PBE run on Mg [R-3m] finished: volume = 22.9 Å³/atom; vs experimental value: Mg (P63/mmc): volume = 23.24 Å³/atom (diffraction)
PBEsol run on β-Si3N4 [P63/m], (0001) surface, 7.3 Å film finished: surface energy = 2.88 J/m2; vs experimental value: Si3N4 (phase not stated): mean surface energy = 1.8 J/m² (clean powder surface)
rSCAN run on rock salt InP finished: density of states within about 0.2 eV of the Fermi level = 0.483 states/eV per atom, mean Fermi velocity = 7.109 10⁵ m/s
LDA run on V₄GeS₈ [I-4m2], neutral vanadium vacancy defect (Va_V), calculated in a cell of 26 atoms finished: density of states within about 0.4 eV of the Fermi level = 0.438 states/eV per atom, spin polarisation near the Fermi level = -16.71 %, net spin moment of the cell = 6.735 μB, largest spin moment on one atom = 1.240 μB
WC run on MgCdSSe [R3m], (11-20) surface, 6.2 Å film finished: calculated smallest direct gap = 2.410 eV
PET-MAD-S 1.6 (machine-learned potential) run on GaP [R-3m], (0001) surface, 12.9 Å film finished: surface energy = 1.55 J/m2; vs experimental value: GaP (zinc-blende, F-43m): surface energy = 1.9 J/m² ((110) face)
r2SCAN run on LuAu2In [Fm-3m], Al substituting for In, 12.5% Al finished: lattice constant a = 6.847 Å, mean distance from the doped site to its 8 nearest neighbours = 2.790 Å, change in volume per atom = -1.018 %
PBEsol run on vacancy-ordered double perovskite Cs₂SnBr₆, (111) surface plane, film 18.7 angstroms in thickness finished: electron affinity = 4.82 eV
HSE06@PBE run on Ga₄AlP₅ [Imm2], (100) surface plane, film 5.8 angstroms in thickness finished: calculated band gap = 1.15 eV
WC run on CdMgZn₂Se₄ [P-42m] finished: transverse speed of sound in a polycrystal = 2.030 km/s, elastic Debye temperature = 231.1 K
PBEsol run on Ta₂Nb₃CN₄ [P3m1], Si atom occupying a C lattice site (Si_C), 1 out of 4 finished: density of states within about 0.4 eV of the Fermi level = 0.317 states/eV per atom
r2SCAN+rVV10 run on CdCl2-type CoCl2 [R-3m], sheet, 4 layers finished: ionization energy = 6.87 eV
PBE+D3(BJ) run on 1T-SnSe2 [P-3m1], sheet, 5 layers finished: electron affinity = 5.30 eV; vs experimental value: SnSe2 (P-3m1): electron affinity = 5.18 eV (n-type)
PET-MAD-S 1.6 (machine-learned potential) run on KAlF₄ [P4/mbm] finished: volume = 13.0 Å³/atom; vs experimental value: volume = 13.05 Å³/atom (diffraction)
PBE run on ZrTiSi2O8 [P3] finished: volume = 19.8 Å³/atom
PBE run on PdNiSi2 [P21/m] finished: density of states within about 0.4 eV of the Fermi level = 0.319 states/eV per atom
PBEsol run on Mn₂P [P-62m], Sb atom occupying a P lattice site (Sb_P) (site 2 of 2), 1 out of 9 finished: lattice constant a = 6.023 Å, lattice constant c = 3.328 Å, mean distance from the doped site to its 9 nearest neighbours = 2.490 Å, change in volume per atom = 4.343 %
HSE06@PBE run on Hf₂GeSiO₈ [I-4m2], neutral Hf vacancy defect (Vac_Hf) (site 1 of 2), calculated in a cell of 36 atoms (remark: doubtful: the cell, or its vacuum, may be too small for this result) finished: calculated widest gap near the Fermi level = 3.171 eV, calculated gap between filled and empty levels = 3.171 eV
PW91 run on SnGeSi₄ [Imm2], (010) surface plane, 4.0 Å layer with hydrogen surface passivation finished: electron affinity = 3.26 eV
PBE run on rock-salt ScN [Fm-3m] finished: lattice constant a = 4.510 Å, density = 4.269 g/cm³, mean distance to the nearest neighbour = 2.255 Å, shortest distance between two atoms = 2.255 Å; vs experimental value: a = 4.502 Å (rocksalt), density = 4.34 g/cm³ (NaCl type, 298 K)
PBE run on TiSi2-type TiGe₂, (001) surface plane, film 8.8 angstroms in thickness finished: surface energy = 1.52 J/m2
vdW-DF run on Fe₂P [P4/nmm] finished: density of states within about 0.4 eV of the Fermi level = 0.927 states/eV per atom, spin polarisation near the Fermi level = -56.79 %, largest spin moment on one atom = 1.853 μB; vs experimental value: Fe2P (P-62m): ordered moment = 1.7 μB (single crystal, for Fe, 77 K, polarized neutron diffraction at liquid-nitrogen temperature)
PBEsol run on In₃P₂As [I-4m2], (100) surface plane, film 4.2 angstroms in thickness finished: surface energy = 0.53 J/m2
PBEsol run on Ti2HfCN2 [Immm], (010) surface, 6.6 Å film finished: surface energy = 1.56 J/m2
PBEsol run on wurtzite AlN, (11-20) surface plane, film 4.7 angstroms in thickness finished: ionization energy = 5.44 eV; vs experimental value: AlN (P63mc): ionisation energy = 9.5 eV (air-exposed epitaxial film, unchanged after sputter and anneal, synchrotron ARUPS)
r2SCAN+rVV10 run on WMoTe₄ [P2₁/m], Bi atom occupying a Te lattice site (Bi_Te) (site 3 of 4), 1 out of 16 (remark: doubtful: it includes the strain energy of another functional's geometry) finished: substitution energy = 1.14 eV
revPBE+D3(BJ) run on CdZnCl₄ [C2/m], ultrathin sheet, layer count 2 finished: ionization energy = 7.74 eV
PBE run on GeCo [Pm-3m], (110) surface plane, film 8.3 angstroms in thickness finished: density of states within about 0.2 eV of the Fermi level = 0.760 states/eV per atom, spin polarisation near the Fermi level = -0.13 %, largest spin moment on one atom = 0.719 μB
r2SCAN+rVV10 run on PtNiSi [P3m1] finished: density of states within about 0.4 eV of the Fermi level = 0.342 states/eV per atom
PBE run on Sc4AlInN6 [C2] finished: mean distance from In to its 6 nearest neighbours = 2.309 Å, mean distance from Al to its 6 nearest neighbours = 2.167 Å
RPBE run on tetragonal BaFe₂As₂, (100) surface plane, film 5.9 angstroms in thickness (remark: doubtful) finished: work function = 3.14 eV; vs experimental value: BaFe2As2 (122-type iron arsenide, I4/mmm): work function = 1.8 eV ((001) face, photoemission spectroscopy)
LDA run on InS [Pnnm], Pb atom occupying an In lattice site (Pb_In), x_Pb = 12.5% finished: calculated gap between filled and empty levels = 0.000 eV